{"compound": "hafnium silicide Hf8Si", "space_group": "I4/mmm, no. 139", "method": "mBEEF", "density of states within about 0.2 eV of the Fermi level [states/eV per atom]": 0.814}
{"compound": "Sr2SiS4", "space_group": "Ama2, no. 40", "observed": "Sr2SiS4 (P21/m): optical gap = 4.35 eV (roughly, the onset of absorption, at an unstated temperature, by diffuse reflectance, on a powder)", "method": "DFT-HSE06", "calculated smallest direct gap [eV]": 4.452}
{"compound": "MnSbS2Br", "space_group": "C2/m", "observed": "a = 12.669, b = 3.851, c = 9.585 Å (diffraction, on the paper's own axes)", "method": "DFT-r2SCAN", "lattice constant a [Å]": 12.72, "lattice constant b [Å]": 3.847, "lattice constant c [Å]": 9.628, "density [g/cm³]": 4.525, "mean distance to the nearest neighbour [Å]": 2.547, "β of the conventional cell [°]": 91.63}
{"compound": "MgSb4O8", "space_group": "P-1, no. 2", "system": "on the lattice of MgBi4O8", "method": "r2SCANh", "onset of strong absorption (10 per μm) [eV]": 3.153, "reflectance at 589 nm [%]": 17.54, "refractive index at 589 nm": 2.442, "extinction coefficient at 589 nm": 0.000, "refractive index at 193 nm": 2.099, "extinction coefficient at 193 nm": 1.349}
{"compound": "indium chromium nickel selenide InCr4NiSe8", "space_group": "F-43m, no. 216", "system": "+1.5% uniaxial strain along [001]", "method": "DFT-PBEsol", "remark": "doubtful", "density of states within about 0.4 eV of the Fermi level [states/eV per atom]": 0.412, "spin polarisation near the Fermi level [%]": 68.18, "largest spin moment on one atom [μB]": 2.845, "energy relative to the unstrained cell [meV/atom]": 0.917, "uniaxial stress, positive in tension [GPa]": 0.980}
{"compound": "SiAs2O7", "space_group": "P63/m, no. 176", "system": "on the lattice of SiP2O7", "method": "DFT-PBEsol", "calculated smallest direct gap [eV]": 3.590}
{"compound": "KBaBi", "space_group": "P-62m", "method": "DFT-PBEsol", "remark": "doubtful: the gap is so narrow that the bands may be inverted", "hole mass (harmonic mean over directions) [m_e]": 0.141}
{"compound": "potassium silver hafnium telluride KAg3HfTe4", "space_group": "P-43m, no. 215", "method": "DFT-r2SCAN", "calculated smallest direct gap [eV]": 2.462}
{"compound": "CaZrIrAl intermetallic", "space_group": "F-43m, no. 216", "method": "MACE-MPA-0 (machine-learned potential)", "formation energy [eV per atom]": -0.40}
{"compound": "Pb2Cu2ZnO2S2", "space_group": "I4/mmm", "method": "DFT-r2SCAN", "formation energy [eV per atom]": -0.79}
{"compound": "Co2Cu4AgPt intermetallic", "space_group": "Pmm2, no. 25", "method": "OFR2", "density of states within about 0.2 eV of the Fermi level [states/eV per atom]": 0.672, "spin polarisation near the Fermi level [%]": -53.61, "largest spin moment on one atom [μB]": 1.792}
{"compound": "Ni2GeS4", "space_group": "Fd-3m", "system": "+3% biaxial strain in the (001) plane", "method": "PBEsol+DMFT", "calculated band gap [eV]": 0.00}
{"compound": "Au3SbO4", "space_group": "P-43n, no. 218", "method": "DFT-PBEsol", "density of states within about 0.4 eV of the Fermi level [states/eV per atom]": 0.572}
{"compound": "Ba4Rh2Au2CN", "space_group": "I4/mmm, no. 139", "method": "DFT-PBEsol", "bulk modulus [GPa]": 65}
{"compound": "PbCd3SeTe3", "space_group": "Pmm2, no. 25", "system": "+1% biaxial strain in the (001) plane, other dimensions held", "method": "DFT-HSE06", "remark": "doubtful", "hole mass (harmonic mean over directions) [m_e]": 0.871}
{"compound": "Pd2NiPtGe2", "space_group": "P-4m2", "method": "DFT-r2SCAN", "density of states within about 0.2 eV of the Fermi level [states/eV per atom]": 0.183}